DFT results

antifluorite Mg2Ge (Fm-3m) was studied in DD-RSH-CAM with spin-orbit coupling, where its calculated band gap Eg equals 0.42 eV. When it is measured, the band gap is 0.74 eV (extrapolated to 0 K).
Within DFT-HSE06, MgZn3Se4 (I-42m) is found to have a calculated band gap Eg of 2.74 eV.
Within DFT-HSE06, In4Ba5Te4S7 (Imm2, No. 44) is found to have a calculated band gap Eg of 2.05 eV. Experiment gives it a band gap of 2.13 eV (optical absorption edge).
KSr3Nb4O12 (Im-3m) was studied in DFT-r2SCAN, where its calculated band gap Eg equals 0.00 eV.
Within DFT-r2SCAN, CuCdAlTe3 (Cc) is found to have a calculated band gap Eg of 1.01 eV.
ThCr2Si2-type Pd2BaAs2 (I4/mmm, No. 139) was studied in DFT-r2SCAN, where its calculated band gap Eg equals 0.00 eV. Experiment gives it a band gap of 0 eV (a metal, no gap).
SrHfO3 (Pnma) was studied in r2SCAN+rVV10, where its calculated band gap Eg equals 4.77 eV. In the lab, SrHfO3 (Pnma) shows a band gap of 6.1 eV (film, spectroscopic ellipsometry).
Y3IrO7 (Cmcm) was studied in DFT-HSE06, where its calculated band gap Eg equals 1.67 eV.
Within r2SCAN+rVV10, HgLiBr3 (Pnma, No. 62) is found to have a calculated band gap Eg of 2.38 eV.
Within an optimally tuned hybrid with spin-orbit coupling, Na6CdCl8 (Fm-3m) is found to have a calculated band gap Eg of 7.92 eV.
Within DD-RSH-CAM, CaAlF5 (P21/c) is found to have a calculated band gap Eg of 14.32 eV.
Within G0W0 with spin-orbit coupling, wolframite-type scandium niobate is found to have a calculated band gap Eg of 5.57 eV. In experiments on it, the optical gap is 4.8 eV (from a fit with excitons, not a Tauc plot, at room temperature, by diffuse reflectance, on a powder).
Within DFT-HSE06, V2MnO5 (Cmcm, No. 63) is found to have a calculated band gap Eg of 1.73 eV.
Zr2HfN4 (Pnma, No. 62) was studied in DFT-HSE06, where its calculated band gap Eg equals 0.57 eV.
Zr5SrO11 (Cmcm, No. 63) was studied in DFT-r2SCAN, where its calculated band gap Eg equals 4.37 eV.
Ga4Y4O11 (P1, No. 1) was studied in DD-r2SCANH with spin-orbit coupling, where its calculated band gap Eg equals 3.47 eV.